DFT results

Q: What does MS2 give for SrBeTiPb2 (space group P4/nmm) (+1.5% (001) biaxial strain)?
A: The spin polarization near the Fermi level is 22.22 %.

Q: What does r2SCAN meta-GGA give for Li3SbS4 (space group P-43m)?
A: The B0 is 10 GPa.

Q: What does DFT (PBE) give for BaPbTiSnO6 (space group P42/mmc) (under uniaxial strain of -0.8% in the [001] direction)?
A: The effective mass of electrons is 0.70 m0.

Task: estimate the PET-MAD-S 1.6+D3(BJ) (machine-learned potential) result for InB2N3 (space group P3m1) (under uniaxial strain of -1.2% in the [0001] direction).
Answer: mean atomic volume 8.7 A^3/atom

Q: What does DFT (PBEsol) give for ScYAl2O6 (space group Imm2)?
A: The formation energy is -3.33 eV atom⁻¹.

Q: What does GW (G0W0@PBE) give for O2-LiCoO2 (space group P63mc) (-2.25% biaxial strain in the (0001) plane)?
A: The calculated direct gap Eg,dir is 2.248 eV.

Task: estimate the GLLB-SC result for SnSiC2 (space group R3m) (+2.4% biaxial strain in the (0001) plane, other dimensions held).
Answer: calculated direct gap Eg,dir 2.808 eV

Q: What does r2SCAN+rVV10 give for CoF2 (space group P42/mnm)?
A: The mean atomic volume is 11.4 A^3/atom.
When it is measured, the volume is 11.68 Å³/atom (diffraction).

Q: What does r2SCAN meta-GGA give for Ba3In2O3Se3 (space group Imm2)?
A: The effective mass of electrons is 0.41 m0.

Task: estimate the DFT (PBE) result for Sr2NbRuO6 (space group C2/m).
Answer: mean atomic volume 13.0 A^3/atom

Q: What does DFT (PBE) give for Ba2SrTi3O9 (space group P4/mmm) (-0.5% uniaxial strain along [001])?
A: The unit cell dimension a is 3.997 Å, the c-axis length is 11.91 Å, the crystallographic density Dx is 5.668 g cm⁻³, the mean NN distance is 2.149 Å, the shortest O–X distance (X in the first shell) is 1.937 Å and the distance from O to its farthest first-shell neighbor is 2.014 Å.

Q: What does DFT (PBE) give for Ti4CrN5 (space group R-3m)?
A: The mean density of states in a window of roughly ±0.2 eV centred on EF is 0.432 states/eV per atom, the spin polarization near the Fermi level is -4.08 % and the largest on-site spin moment is 2.266 Bohr magnetons.

Task: estimate the MACE-MPA-0 (machine-learned potential) result for CuZn3O4 (space group Cm).
Answer: mean atomic volume 12.3 A^3/atom

Task: estimate the DFT (PBEsol) result for Zr3Al (space group Pm-3n) (in the Nb3Al lattice) (remark: doubtful).
Answer: mean density of states in a window of roughly ±0.2 eV centred on EF 0.993 states/eV per atom

Q: What does bond-order (force field) give for ordered Cd0.5Zn0.5Te (space group Pmn21) ((001) in-plane biaxial strain of +2%, no out-of-plane cell relaxation)?
A: The energy relative to the unstrained structure is 7.849 meV per atom and the average in-plane stress (tensile positive) is 1.963 GPa.

Q: What does DFT (PBE) give for HfTa2 (space group Fd-3m) (in the HfV2 lattice)?
A: The lowest Γ-point phonon frequency excluding acoustic modes (imaginary reported as negative) is 76.04 cm^-1.

Task: estimate the PBE0 result for YLuO3 (space group R3c).
Answer: calculated energy gap 6.76 eV

Task: estimate the DFT-LDA result for Pt2HgTe3 (space group P-3m1) (-1% (0001) biaxial strain).
Answer: mean density of states in a window of roughly ±0.4 eV centred on EF 0.232 states/eV per atom

Task: estimate the vdW-DF-cx result for SnC (space group P3m1) (remark: doubtful: it includes the strain energy of another functional's geometry).
Answer: formation energy 1.20 eV atom⁻¹

Task: estimate the PET-OMat-S (machine-learned potential) result for Fe2Ni3 (space group I4/mmm) (remark: without LO-TO splitting).
Answer: highest Γ-point phonon frequency 243 cm^-1

Task: estimate the DFT (PBE) result for Ba2ZrTiO6 (space group P4mm) (started as Cm).
Answer: mean atomic volume 14.2 A^3/atom

Task: estimate the vdW-DF-C09 result for IrAgCuIn (space group Pmmm) (-2.25% biaxial strain in the (001) plane).
Answer: mean density of states in a window of roughly ±0.2 eV centred on EF 0.263 states/eV per atom, average electron speed at the Fermi level 6.969 10⁵ m/s, energy relative to the unstrained structure 13.54 meV per atom and average in-plane stress (tensile positive) -6.592 GPa

Q: What does PBE+D3(BJ) give for Sb2Se2Te (space group R-3m) (+1% (0001) biaxial strain)?
A: The mean atomic volume is 28.1 A^3/atom.
Measurements on unstrained Sb2Se2Te (R3m) find a volume of 28.79 Å³/atom (diffraction).

Task: estimate the PBE+U result for 1T-VCl2 (space group P-3m1) (remark: not the ground state).
Answer: net magnetization 1.00 μB per atom

Task: estimate the r2SCAN meta-GGA result for TiNi4Al (space group F-43m) (-2.4% (001) biaxial strain).
Answer: mean atomic volume 11.7 A^3/atom

Q: What does PBE+D3(BJ) give for ordered MoS1.25Se0.75 (space group Pm) ((001) in-plane biaxial strain of +1.6%, no out-of-plane cell relaxation)?
A: The harmonic mean of the directional hole effective masses is 0.737 m0, the energy relative to the unstrained structure is 6.901 meV per atom and the average in-plane stress (tensile positive) is 3.905 GPa.

Q: What does r2SCAN meta-GGA give for HfZr5N6 (space group P-6m2) (+2% biaxial strain in the (10-10) plane)?
A: The mean density of states in a window of roughly ±0.4 eV centred on EF is 0.285 states/eV per atom, the energy relative to the unstrained structure is 16.30 meV per atom and the average in-plane stress (tensile positive) is 10.69 GPa.

Task: estimate the DFT (PBEsol) result for InGa4AlP6 (space group R3) (+1% (0001) biaxial strain).
Answer: unit cell dimension a 6.800 Å, c-axis length 19.14 Å, crystallographic density Dx 3.942 g cm⁻³, mean NN distance 2.380 Å, shortest Ga–X distance (X in the first shell) 2.354 Å and distance from Ga to its farthest first-shell neighbor 2.406 Å

Q: What does DFT (PBE) give for Sm2Fe15Si2 (space group R-3m)?
A: The unit cell dimension a is 8.353 Å and the c-axis length is 12.57 Å.

Task: estimate the GLLB-SC result for TiSiO4 (space group Cmmm).
Answer: calculated direct gap Eg,dir 2.949 eV

Task: estimate the DFT (PBEsol) result for Pb2ZrTiO6 (space group Pmm2) (relaxed from a Pmm2 structure).
Answer: formation energy -2.48 eV atom⁻¹

Q: What does DFT (PBEsol) give for InGaNAs (space group Pmm2) (-1% (100) biaxial strain)?
A: The mean density of states in a window of roughly ±0.2 eV centred on EF is 0.211 states/eV per atom, the average electron speed at the Fermi level is 4.499 10⁵ m/s and the average in-plane stress (tensile positive) is -1.325 GPa.